Computed values

crystal, space group, case, method, remark, result, lab value
AlW₈C₃, P422, -, rev-vdW-DF2, doubtful: it includes the strain energy of another functional's geometry, formation energy per atom 0.37 eV atom⁻¹, -
MgGeAs₂O₈, C2/m, same cell size and shape as MgGeP₂O₈, DD-RSH-CAM, -, theoretical E_gap 6.54 eV, -
Ca4PBr5, C2/m, -, DFT-LDA, -, m_e* 0.46 m_0, -
Zn₂SrF₆, C2/m, (001) plane strained biaxially by +1.2%, GGA-PBEsol, without LO-TO splitting, highest phonon wavenumber at q = 0 (without LO–TO splitting) 458 1/cm, -
Zn₃BeTe₄, I-42m, (001) plane strained biaxially by -1%, DSH, -, theoretical minimum direct band gap 3.120 eV, -
TiWN2, Pmm2, -, r²SCAN, -, V/N 9.9 Å³/atom, -
AlZn₂LiSe₄, I-4, -, optB88-vdW, -, formation energy per atom -0.95 eV atom⁻¹, -
AuSbS2, Pnma, -, HSE06+D3(BJ), without LO-TO splitting, highest phonon wavenumber at q = 0 (without LO–TO splitting) 353 1/cm, -
ordered TiMoSe₂.₅Te₁.₅, P3m1, "+3% biaxial strain in (0001), no Poisson relaxation", r2SCAN+rVV10, -, D(E) averaged from about 0.4 eV below to about 0.4 eV above E_F 0.323 states/eV per atom; strain-induced change in total energy 21.05 meV atom⁻¹; average in-plane stress (tensile positive) 4.636 GPa, -
ordered ZnS₀.₂₅Se₀.₇₅, Cm, -, r²SCAN, -, formation energy per atom -0.87 eV atom⁻¹, -
cinnabar cadmium(II) telluride, P3₁21, -, GGA-PBEsol, -, lowest zone-center optical phonon frequency (negative if imaginary) 15.49 1/cm, -
ordered Sr₀.₈Ba₀.₂S, I4/mmm, -, HSE, -, m_e* 0.44 m_0, -
ordered ZrS₀.₅SeTe₀.₅, P3m1, same cell size and shape as Ge₂SSe₂Te, r2SCAN+rVV10, without LO-TO splitting, highest phonon wavenumber at q = 0 (without LO–TO splitting) 351 1/cm, -
ZnBaOTe, P6₃mc, -, r2SCAN+D3(BJ), -, ε(0) 11.1, -
stibnite-type bismuth sulphide, -, (100) plane strained biaxially by +0.75%, MACE-MPA-0+D3(BJ) (machine-learned potential), -, V/N 24.6 Å³/atom, unstrained Bi2S3 (Pnma): volume 24.91 Å³/atom (diffraction)
SnTiHfO₆, P312, external pressure of 1.5 GPa, GGA-PBEsol, without LO-TO splitting, highest phonon wavenumber at q = 0 (without LO–TO splitting) 717 1/cm, -
CaF2, Pnma, -, PET-OMAD-S (machine-learned potential), without LO-TO splitting, highest phonon wavenumber at q = 0 (without LO–TO splitting) 412 1/cm, "CaF2 (fluorite, Fm-3m): highest zone-centre phonon 320 cm⁻¹ (Raman spectroscopy)"
smithsonite (ZnCO3), R-3c, at 6 GPa, PET-MAD-S 1.6 (machine-learned potential), -, V/N 8.9 Å³/atom, ZnCO3 (R-3c) at ambient pressure: volume 9.39 Å³/atom (diffraction)
RbAgAlF6, C2, -, DFT-LDA, -, V/N 15.7 Å³/atom, -
TlKSe₃, Cmc2₁, -, PET-OMAD-S (machine-learned potential), -, formation energy per atom -0.51 eV atom⁻¹, -
nickel monosilicide, Pmmn, under +3.38% shear between [001] and [010], MS-B86bl, -, D(E) averaged from about 0.2 eV below to about 0.2 eV above E_F 0.269 states/eV per atom; mean magnitude of the group velocity on the Fermi surface 5.896 10⁵ m/s; strain-induced change in total energy 5.330 meV atom⁻¹; shearing stress 4.483 GPa, -
HfGe₃O₈, Cmmm, -, PET-OMAD-S (machine-learned potential), -, bulk modulus B 220 GPa, -
AuCo₃Ca₂, R-3m, -, r2SCAN+rVV10, -, D(E) averaged from about 0.2 eV below to about 0.2 eV above E_F 0.611 states/eV per atom; spin polarization near the Fermi level -60.19 %; highest spin moment of any atom 1.670 μB, -
AlGa3GeAs2Se, Cm, -, r2SCAN+D3(BJ)-ATM+SOC, doubtful: it includes the strain energy of another functional's geometry, formation energy per atom -0.42 eV atom⁻¹, -
HgSr₂I₄, R-3m, same cell size and shape as Ca₂HgI₄, rVV10, without LO-TO splitting, highest phonon wavenumber at q = 0 (without LO–TO splitting) 176 1/cm, -
HfTiO, P3m1, -, GGA-PBEsol, -, formation energy per atom -1.80 eV atom⁻¹, -
Zr₄CO₃, Pm-3m, -, r²SCAN, -, D(E) averaged from about 0.4 eV below to about 0.4 eV above E_F 0.414 states/eV per atom; maximum zone-centre vibrational frequency of the computational cell 532.4 1/cm, -
InBiS₃, P2₁/m, (010) plane strained biaxially by -1.6%, r2SCAN+D4+SOC, -, theoretical E_gap 1.07 eV, "InBiS3 (Pnma): band gap 1.3 eV (film, 500 nm, optical absorption)"
AuK₂H₅, I4mm, -, PET-OMAD-S (machine-learned potential), -, second-order elastic constant C11 22.45 GPa; second-order elastic constant C12 8.45 GPa; second-order elastic constant C13 9.12 GPa; second-order elastic constant C33 23.39 GPa; second-order elastic constant C44 -15.33 GPa, -
SnAu₂MgTe₄, I-4, -, HSE, -, V/N 32.7 Å³/atom, -
CuPt3Al8, Pm-3m, -, GGA-PBEsol, -, theoretical E_gap 0.00 eV, -
ordered InAs₀.₂₅P₀.₇₅, Pm-3m, +2% [110] uniaxial strain, r²SCAN, -, V/N 21.5 Å³/atom, -